{"formula": "tetragonal tungsten triselenide (WSe3)", "sg": "P4/ncc, #130", "xc": "HSE06", "theoretical min. direct gap [eV]": 0.750}
{"formula": "monoclinic GeSi5N8", "sg": "Pm, #6", "case": "+1% uniaxial strain along [010]", "xc": "HSE06@PBE", "theoretical min. direct gap [eV]": 5.713}
{"formula": "monoclinic Zn4S3O", "sg": "Cm, #8", "case": "+1.2% biaxial strain in the (010) plane", "xc": "PBEsol+D3", "theoretical min. direct gap [eV]": 0.706}
{"formula": "hexagonal sodium lithium sulfide (NaLiS2)", "sg": "P63/mmc, #194", "case": "+2.25% biaxial strain in the (0001) plane", "xc": "HSE06", "theoretical min. direct gap [eV]": 2.170}
{"formula": "SrHfO3", "sg": "P4/mbm", "xc": "PBE", "theoretical min. direct gap [eV]": 3.884, "lab value": "SrHfO3 (Pnma): band gap = 6.1 eV (film, spectroscopic ellipsometry)"}
{"formula": "Mg2IBr3", "case": "two-dimensional crystal", "xc": "r2SCAN", "theoretical min. direct gap [eV]": 4.229}
{"formula": "orthorhombic PHF2", "sg": "P212121, #19", "xc": "r2SCAN+D4", "theoretical min. direct gap [eV]": 3.433}
{"formula": "tetragonal zirconium oxide sulfide", "xc": "PBE0", "theoretical min. direct gap [eV]": 2.236}
{"formula": "rhombohedral lithium tantalum niobium oxide (Li2TaNbO6)", "sg": "R3, #146", "case": "-1.6% uniaxial strain along [0001]", "xc": "PBEsol", "theoretical min. direct gap [eV]": 3.435}
{"formula": "monoclinic ruthenium iron selenide (RuFeSe4)", "sg": "P2/m, #10", "xc": "r2SCAN", "theoretical min. direct gap [eV]": 1.246}
{"formula": "trigonal Al6P5As", "sg": "P3m1, #156", "xc": "HSE06", "theoretical min. direct gap [eV]": 2.730}
{"formula": "monoclinic indium gallium aluminum nitride (In2GaAlN4)", "sg": "Cm, #8", "case": "+2% uniaxial strain along [100]", "xc": "PBE", "theoretical min. direct gap [eV]": 0.651}